{"compound": "LaTe3", "system": "2D slab", "method": "DFT-r2SCAN", "theoretical electronic band gap [eV]": 0.00}
{"compound": "ReWSTe3", "space_group": "P3m1, No. 156", "method": "DFT-r2SCAN", "theoretical electronic band gap [eV]": 0.00}
{"compound": "NaSbSeTe", "system": "sheet, +2.4% uniaxial strain along a shortest lattice vector", "method": "r2SCAN+D3(BJ)", "electron affinity χ [eV]": 4.49}
{"compound": "Ba2ZrTe4", "space_group": "I4/mmm", "method": "DFT-PBEsol", "remark": "doubtful", "electronic density of states near the Fermi level (within about 0.2 eV) [states/eV per atom]": 0.122}
{"compound": "GeSi3C6", "space_group": "R3m, No. 160", "system": "pressure: 8 GPa", "method": "rev-vdW-DF2", "lattice constant a [Å]": 2.781, "length of lattice vector c [Å]": 42.62, "calculated density [g/cm³]": 3.996, "mean nearest-neighbor separation [Å]": 1.727, "shortest Si–X distance (X in the first shell) [Å]": 1.797, "longest Si–neighbour distance in the first coordination sphere [Å]": 2.348}
{"compound": "Pd5CoSi2Ge", "space_group": "Pm", "method": "MACE-MPA-0 (machine-learned potential)", "formation enthalpy [eV/atom]": -0.58}
{"compound": "ZrRu2CaO6", "space_group": "R32, No. 155", "method": "MACE-MPA-0 (machine-learned potential)", "cell volume per atom [Å3/atom]": 11.3}
{"compound": "orthorhombic SnSrO3", "space_group": "Pnma, No. 62", "system": "uniaxial strain ε = -1% along [010]", "experiment": "SnSrO3 (Pnma): a = 5.703, b = 8.065, c = 5.711 Å (powder XRD, on the paper's own axes); unstrained SnSrO3 (perovskite, Pnma): density = 6.434 g/cm³ (from unit-cell volume)", "method": "DFT-PBE", "lattice constant a [Å]": 5.827, "lattice parameter b [Å]": 8.099, "length of lattice vector c [Å]": 5.795, "calculated density [g/cm³]": 6.177, "mean nearest-neighbor separation [Å]": 2.172, "shortest Sr–X distance (X in the first shell) [Å]": 2.510}
{"compound": "NbYO4", "space_group": "P-4m2, No. 115", "method": "DFT (LDA)", "remark": "doubtful", "electron band mass [mₑ]": 0.62}
{"compound": "Li2ZrMoO4", "space_group": "P-6m2", "system": "-3% biaxial strain in the (0001) plane", "method": "MACE-MPA-0 (machine-learned potential)", "strain energy per atom [meV per atom]": 19.92, "mean biaxial stress (tension positive) [GPa]": -10.07}
{"compound": "SiGeN2O", "space_group": "Cc, No. 9", "method": "PBE+D3(BJ)", "electron band mass [mₑ]": 0.43}
{"compound": "InGa2AlO6", "space_group": "R3", "method": "DFT-PBEsol", "electron band mass [mₑ]": 0.24}